MACE-MPA-0 (machine-learned potential) predicts that NiPdCoSi₆ (Imm2, orthorhombic) (uniaxial [010] strain of +0.8%) has a mean atomic volume of 14.1 Å^3/atom.
DFT (r2SCAN) predicts that ordered Si₀.₅Ge₀.₁₂₅Sn₀.₃₇₅ (Cm, monoclinic) (uniaxial [100] strain of +1%) has a mean atomic volume of 25.7 Å^3/atom.
DFT (LDA) gives ordered In₀.₅Al₀.₅N (P3m1, trigonal) (uniaxial [0001] strain of +0.5%) a mean atomic volume of 12.6 Å^3/atom.
DFT (PBE) gives CuGaRbAs₂ (P4̄m2, tetragonal) (P = 2 GPa) a mean atomic volume of 26.1 Å^3/atom.
DFT (PBE) predicts that PbSi₄C₅ (P3m1, trigonal) has a mean atomic volume of 12.0 Å^3/atom.
r2SCAN+D3(BJ) predicts that NbPtTe4 (P2/m) (at 4.5 GPa) has a mean atomic volume of 24.8 Å^3/atom.
DFT (r2SCAN) gives ordered Zr₀.₂₅Ti₀.₇₅O₂ (C222, orthorhombic) a mean atomic volume of 12.1 Å^3/atom.
PET-OMat-S (machine-learned potential) predicts that Pt₂CoRuSi₈ (P2/m, monoclinic) (P = 2.5 GPa) has a mean atomic volume of 14.9 Å^3/atom.
PBE+D3(BJ) gives BiSbTe3 (R3m) a mean atomic volume of 32.5 Å^3/atom.
DFT (PBEsol) predicts that HfZr3O8 (Cmmm) (at 2 GPa) has a mean atomic volume of 10.7 Å^3/atom.
PET-OMAD-S (machine-learned potential) predicts that GaIn₂P₃ (I4̄m2, tetragonal) has a mean atomic volume of 23.6 Å^3/atom.
DFT (PBE) gives TiNiP (Pnma) a mean atomic volume of 12.5 Å^3/atom.
PET-OMat-S (machine-learned potential) predicts that Li2Zn (P6/mmm) has a mean atomic volume of 15.2 Å^3/atom.
PET-OMat-S (machine-learned potential) gives Nb₂Li₁₆N₈O (R3̄, rhombohedral) (biaxially strained by -0.8% in the (0001) plane) a mean atomic volume of 9.7 Å^3/atom.
PBE+D3(BJ) predicts that Zn2SSe (P-4m2) (-1.5% uniaxial strain along [100]) has a mean atomic volume of 20.8 Å^3/atom.
DFT (PBE) gives CaCu5-type LaCo5 (P6/mmm) (+0.75% biaxial strain in the (0001) plane) a mean atomic volume of 14.6 Å^3/atom. As measured, unstrained LaCo5 (P6/mmm) has a volume of 14.96 Å³/atom (diffraction).